We ran DFT (PBEsol) on a neutral Zr vacancy in HfZrC2 (R-3m) (28-atom cell) and found that its density of states within about 0.4 eV of the Fermi level is 0.295 states/eV per atom.
When rhombohedral SnGe (R3̄m) is calculated with DFT (PBE), the density of states within about 0.2 eV of the Fermi level is 0.193 states/eV per atom.
When the (100) face of tetragonal Nb₃Ga₂ (P4/mbm) (film 6.9 angstroms in thickness) is calculated with DFT (PBE), the density of states within about 0.2 eV of the Fermi level is 0.910 states/eV per atom.
When a neutral Te vacancy (next to 3 Bi) in a sheet of Bi₃SbSe₃Te₃ (calculated in a cell of 20 atoms) is calculated with revPBE (remark: doubtful), the ionization potential is 4.72 eV.
We ran DFT (PBEsol) on the (100) surface of CoPd (Pmmn) (5.3 Å film) and found that its work function is 4.66 eV.
We ran DFT (PBEsol) on the (010) face of diaspore (HAlO₂) (Pnma) (film 5.7 angstroms in thickness) and found that its ionization potential is 7.22 eV.
We ran DFT (PBE) on the (110) face of tetragonal Hf₃TiC₂N₂ (P4mm) (film 9.1 angstroms in thickness) and found that its density of states within about 0.2 eV of the Fermi level is 0.177 states/eV per atom.
We ran DFT (PBEsol) on orthorhombic CdInGaSe₄ (P222) and found that its hole mass (harmonic mean over directions) is 0.253 m_e, its shear modulus (Hill average) is 17.28 GPa, its Young's modulus (Hill average) is 44.90 GPa, its highest zone-centre vibration of the computed cell is 249.8 cm⁻¹, its energy of mixing from CdIn2Se4 and CdGa2Se4 in the P-42m structure is -1.182 meV/atom and its Poisson's ratio (Hill average) is 0.299.
When a two-dimensional structure of Na₂ReIBr₅ is calculated with DFT (PBEsol), the electron affinity is 5.13 eV.
We ran DFT-LDA on cubic CsO4Cl (F-43m) and found that its calculated band gap is 5.43 eV.
We ran CHGNet 0.3.0 (machine-learned potential) on orthorhombic NaLiMg₂V₂O₈ (Amm2) and found that its transverse speed of sound in a polycrystal is 2.843 km/s and its elastic Debye temperature is 416.3 K.
We ran r2SCAN meta-GGA on Ta2VN3 (P-6) and found that its density of states within about 0.4 eV of the Fermi level is 0.247 states/eV per atom.
We ran PBE+D3 on the (0001) face of corundum-type Ga₂O₃ (film 9.1 angstroms in thickness) and found that its calculated band gap is 2.59 eV. Experiment gives bulk Ga2O3 (α, corundum, R-3c) a band gap of 5.1 eV.
When the (112̄0) face of hexagonal Mg₄SSe₃ (P6̄m2) (film 11.1 angstroms in thickness) is calculated with r2SCAN meta-GGA, the electron affinity is 2.73 eV.
We ran r2SCAN meta-GGA on the (010) face of monoclinic NbSb₂ (C2/m) (film 3.6 angstroms in thickness) and found that its work function is 4.64 eV.
We ran rev-vdW-DF2 on a two-dimensional structure of monoclinic HfSnSe₂Te₂ (Pm) (1L) (remark: doubtful) and found that its work function is 5.56 eV.
We ran r²SCAN+SOC on the (101) face of tetragonal Na₂Au (I4/mcm) (film 4.3 angstroms in thickness) and found that its density of states within about 0.2 eV of the Fermi level is 0.278 states/eV per atom.
When CuV2O6 (P-1) is calculated with LDA+U, the largest spin moment on one atom is 0.645 μB. When it is measured, the ordered moment is 0.7 μB (triclinic, for Cu, 0 K, powder neutron diffraction with NMR extrapolation).
When the (101̄0) face of hexagonal CdZn₂Se₃ (P6₃mc) (film 7.1 angstroms in thickness) is calculated with DFT (PBEsol), the calculated band gap is 1.48 eV.
We ran DFT (PBE) on hexagonal YMn₆Ge₆ (P6/mmm) and found that its density of states within about 0.4 eV of the Fermi level is 0.533 states/eV per atom, its spin polarisation near the Fermi level is 4.54 % and its largest spin moment on one atom is 2.089 μB. When it is measured, the ordered moment is 1.98 μB (for Mn, 2 K, neutron diffraction).
When 2H-TaS₂ is calculated with PBE+D3(BJ), the lattice constant a is 3.301 Å, the lattice constant c is 12.03 Å, the density is 7.168 g/cm³, the mean distance to the nearest neighbour is 2.467 Å and the mean spacing of the layers is 6.016 Å. Measurements on it find a = 3.315 Å (2H) and a density of 6.86 g/cm³ (hexagonal).
We ran r2SCAN meta-GGA on rhombohedral Zr₃C₂ (R3̄c) and found that its density of states within about 0.4 eV of the Fermi level is 0.565 states/eV per atom.
We ran r2SCAN meta-GGA on a neutral Ge vacancy (next to 4 Ge) in SnGe3 (P3m1) (36-atom cell, Ge-rich) and found that its formation energy is 1.43 eV.
We ran r2SCAN meta-GGA on the (100) face of monoclinic Ag₂AlGaAs₂I₂ (C2) (film 15.3 angstroms in thickness) and found that its electron affinity is 4.20 eV.